First-principles data

| Compound | Symmetry | System | Method | Remark | Result | experiment |
|---|---|---|---|---|---|---|
| Cd₂IrO₄ | P2/m, #10 | using the Mn₂IrO₄ cell parameters | PBEsol | - | density of states N(E) averaged over approximately E_F ± 0.2 eV 0.602 states/eV per atom; spin polarization P close to the Fermi level -34.06 %; Hill shear modulus 39.42 GPa; polycrystalline Young's modulus (Hill) 111.9 GPa; highest spin moment of any atom 0.308 μ_B; VRH Poisson's ratio 0.419 | - |
| Ta5VPt2 | P-4m2 | - | MS-B86bl | - | magnetization M 0.13 μB per atom | - |
| Ge6Si3C | R3m | - | PBEsol | - | volume per atom 19.7 A^3/atom | - |
| CaCoF₅ | Immm, #71 | - | r2SCAN | doubtful | hole effective mass (harmonic mean over directions) 8.277 m₀ | - |
| Ti₄N₅ | I4/m, #87 | - | r2SCAN | - | volume per atom 10.2 A^3/atom | - |
| CdHgZn₃S₅ | R3m, #160 | - | MACE-MPA-0 (machine-learned potential) | - | heat of formation -0.61 eV per atom | - |
| ScHfYTi₅ | Amm2, #38 | - | r2SCAN | - | D_calc 5.635 g/cc; average nearest-neighbor distance 2.949 Å; lattice constant a 4.806 Å; lattice parameter b 6.272 Å; c lattice constant 10.79 Å; ⟨d_NN⟩ (Y site, 12-fold coordination) 3.101 Å | - |
| MgCd₄Zn₃S₈ | P3m1, #156 | -1.6% uniaxial strain parallel to [0001] | r2SCAN | - | theoretical electronic band gap 1.83 eV | - |
| K₂AlF₆ | P3̄m1, #164 | - | LAK | doubtful: it includes the strain energy of another functional's geometry | heat of formation -3.16 eV per atom | - |
| Pt₃Ir₂Co₅ | P3m1, #156 | (0001) in-plane biaxial strain of +0.75% | r2SCAN | - | density of states N(E) averaged over approximately E_F ± 0.2 eV 0.946 states/eV per atom; spin polarization P close to the Fermi level -35.71 %; highest spin moment of any atom 2.062 μ_B; direction-averaged in-plane stress σ_ip (positive for tension) 3.270 GPa | - |
| LiCu₂TaSeS₃ | C2, #5 | - | MACE-MPA-0 (machine-learned potential) | - | bulk elastic modulus 23 GPa | - |
| MnCu2NiTe4 | P-42m | - | BEEF-vdW | - | density of states N(E) averaged over approximately E_F ± 0.4 eV 0.676 states/eV per atom; highest spin moment of any atom 3.325 μ_B | - |
| Co₂Pt₅Ni₅ | C2/m, #12 | - | SevenNet-0 (machine-learned potential) | - | volume per atom 13.0 A^3/atom | - |
| RaMoF₆ | R3̄m, #166 | - | r2SCAN | - | lattice constant a 7.644 Å; c lattice constant 7.461 Å; D_calc 5.752 g/cc; average nearest-neighbor distance 2.074 Å | - |
| ordered In₀.₅Al₀.₅O | Cm, #8 | - | LAK | doubtful: it includes the strain energy of another functional's geometry | heat of formation -2.32 eV per atom | - |
| Cs₂Tl₃I₂Br₃ | C2/m, #12 | - | LDA | - | heat of formation -1.44 eV per atom | - |
| Ga₃PAsSb | P3m1, #156 | - | LDA | - | volume per atom 23.2 A^3/atom | - |
| CBr₂OS | P2₁/c, #14 | - | SevenNet-l3i5+D3(BJ) (machine-learned potential) | doubtful: it relaxed to a cell whose proportions differ from the given one's by over 8% | bulk elastic modulus 4 GPa | - |
| MgZrHg | P4/nmm, #129 | - | r2SCAN | - | D_calc 8.126 g/cc; average nearest-neighbor distance 2.989 Å; lattice constant a 3.244 Å; c lattice constant 12.28 Å; ⟨d_NN⟩ (Hg site, 12-fold coordination) 3.096 Å | - |
| C₇H₅Cl₂NO₂ | P1̄, #2 | using the C₇H₅Br₂NO₂ cell parameters | HSE06+D3(BJ) | doubtful | hole effective mass (harmonic mean over directions) 3.760 m₀ | - |
| Cs2SO3 | P-3m1 | - | PBEsol | without LO-TO splitting | ω_max(Γ) 920 cm^-1 | - |
| Cs3RhH6 | Fm-3m | - | DD-RSH-CAM | - | theoretical direct band gap 5.723 eV | - |
| Mg₃Be₂Se₂Te₃ | Imm2, #44 | - | PBEsol | - | heat of formation -0.69 eV per atom | - |
| Ru₂Ni | C2/m, #12 | - | r2SCAN | - | volume per atom 12.6 A^3/atom | - |
| TiSe₅ | Cmcm, #63 | (010) in-plane biaxial strain of +2.4% | r2SCAN+D3(BJ) | doubtful | extinction coefficient at 589 nm 2.429 | - |
| Ba₃ZrTi₂O₉ | P3̄m1, #164 | - | PBEsol | - | heat of formation -3.31 eV per atom | - |
| Nb₃Ga₂ | P4/mbm, #127 | - | r2SCAN | - | volume per atom 16.7 A^3/atom | volume 16.77 Å³/atom (diffraction) |
| lithium uranate | Cmmm, #65 | - | HSE06 | without LO-TO splitting | ω_max(Γ) 776 cm^-1 | - |
| C₆H₄BBrO₂ | C2/c, #15 | (001) in-plane biaxial strain of -2.25%, no out-of-plane cell relaxation | DD-r2SCANH | - | theoretical direct band gap 6.404 eV | - |
| dihafnium silicide | I4/mcm, #140 | - | MN12-SX | - | density of states N(E) averaged over approximately E_F ± 0.2 eV 0.282 states/eV per atom | - |
| Sn₆CuTeSe | P6̄, #174 | - | SevenNet-l3i5 (machine-learned potential) | without LO-TO splitting | ω_max(Γ) 140 cm^-1 | - |
| ZrV2WN2 | Pmma | - | r2SCAN+SOC | doubtful: it includes the strain energy of another functional's geometry | relative energy vs. P4mm ordering -52.25 meV/atom | - |